First-principles data

Sn5Se3Te2 (#166) was studied in MACE-MPA-0 (machine-learned potential), where its volume equals 29.6 Å³/atom.

Within HSE06, TiZnO3 (#62) is found to have a volume of 9.9 Å³/atom.

Within PET-OMat-S (machine-learned potential), LaMn7O12 (Im-3) (at 8 GPa) is found to have a volume of 10.4 Å³/atom.

HgK4P2 (#166) (+0.5% biaxial strain parallel to (11-20)) was studied in CHGNet 0.3.0 (machine-learned potential), where its volume equals 36.0 Å³/atom. In experiments on unstrained HgK4P2 (R-3m), the volume is 35.78 Å³/atom (diffraction).

Within PET-MAD-S 1.6 (machine-learned potential), Mg7SnS6Se2 (#156) is found to have a volume of 24.7 Å³/atom.

Within SCAN, cubic antiperovskite Ca3GeO (+3% biaxial strain parallel to (001)) is found to have a volume of 21.8 Å³/atom. When unstrained Ca3GeO (Pm-3m) is measured, the volume is 21.14 Å³/atom (diffraction).

Within PBEsol, ZnPr2Si (#123) is found to have a volume of 22.1 Å³/atom.

beta-W-type InNb3 (+1% biaxial strain parallel to (001)) was studied in r²SCAN, where its volume equals 18.9 Å³/atom. Experimentally, unstrained InNb3 (Pm-3n) has a volume of 18.64 Å³/atom (diffraction).

Within PET-OMat-S (machine-learned potential), ZrNb3Os (R3m) is found to have a volume of 17.9 Å³/atom.

TiZrN2 (#5) (-3% biaxial strain parallel to (010)) was studied in PET-MAD-S 1.6 (machine-learned potential), where its volume equals 10.5 Å³/atom.

LaInOSe2 (P4/nmm) was studied in MACE-MPA-0 (machine-learned potential), where its volume equals 23.2 Å³/atom.

C9H3BCl4F2N2 (#2) (P = 1.5 GPa) was studied in PET-OMAD-S+D3(BJ) (machine-learned potential), where its volume equals 12.0 Å³/atom. In experiments on C9H3BCl4F2N2 (P-1) at ambient pressure, the volume is 13.74 Å³/atom (90 K, diffraction).

Within vdW-DF3-opt2, Cu4AgNi2 (#44) is found to have a volume of 12.0 Å³/atom.

Ru3TiBa4O12 (#166) was studied in MACE-MPA-0 (machine-learned potential), where its volume equals 14.1 Å³/atom.

Within r²SCAN, Al3Cu2IrSc3 (#189) is found to have a volume of 17.0 Å³/atom.

Within MACE-MPA-0+D3(BJ) (machine-learned potential), CuSiSbS (R3m) is found to have a volume of 21.3 Å³/atom.

Ta3SiC (#63) was studied in r2SCAN+rVV10+SOC, where its volume equals 14.1 Å³/atom.

Within r²SCAN, Ca2CoTeO6 (P21/c) (spins alternating (001) planes) is found to have a volume of 11.8 Å³/atom.

C5H4N2O2 (#11) (P = 4 GPa) was studied in r2SCAN+D3(BJ), where its volume equals 8.2 Å³/atom. In the lab, C5H4N2O2 (P21/m) at ambient pressure shows a volume of 10.17 Å³/atom (293 K, diffraction).

Pt2Al3 (P63/mmc) (at 9 GPa) was studied in LDA, where its volume equals 15.7 Å³/atom.

Co8TiY3 (#160) was studied in PBEsol, where its volume equals 13.8 Å³/atom.

K2PdHg2Cl8 (C2/m) was studied in HSE06, where its volume equals 29.3 Å³/atom.

Within PBEsol, Pt2In (P63/mmc) is found to have a volume of 16.6 Å³/atom.

Ti2W3Si2C7 (#160) was studied in r²SCAN, where its volume equals 12.2 Å³/atom.

Within HSEsol, Nb6TaZr (#38) is found to have a volume of 18.0 Å³/atom.

Within r²SCAN, corundum-type Ga2O3 (-1.2% biaxial strain parallel to (10-10)) is found to have a volume of 9.6 Å³/atom. Experiment gives unstrained Ga2O3 (C2/m) a volume of 10.44 Å³/atom (273 K, diffraction).

CoNbTa2Zr2 (#12) ([001] axis strained uniaxially by +2%) was studied in PET-OMAD-S (machine-learned potential), where its volume equals 18.2 Å³/atom.

AuCu5Co4Hf6 (#38) ([001] axis strained uniaxially by -2.4%) was studied in HSE06, where its volume equals 15.6 Å³/atom.

Within PBEsol, Ni4Pd4Fe (#139) (-1.5% biaxial strain parallel to (110)) is found to have a volume of 12.4 Å³/atom.

Bi3TiAl2O9 (P-3m1) was studied in PBEsol, where its volume equals 11.1 Å³/atom.

Within r²SCAN, CuFe2Zr3 (#65) (+1% biaxial strain parallel to (001)) is found to have a volume of 16.4 Å³/atom.

CdTlSbS (R3m) was studied in r²SCAN, where its volume equals 31.3 Å³/atom.